Calculated properties

Crystal	Symmetry	Functional	Remark	Highest Γ-point phonon frequency [cm⁻¹]	experimental value
rock-salt LiCl	Fm-3m	revPBE+D3	without LO-TO splitting	232	LiCl (Fm-3m): highest zone-centre phonon = 201 cm⁻¹ (film, far-infrared transmission)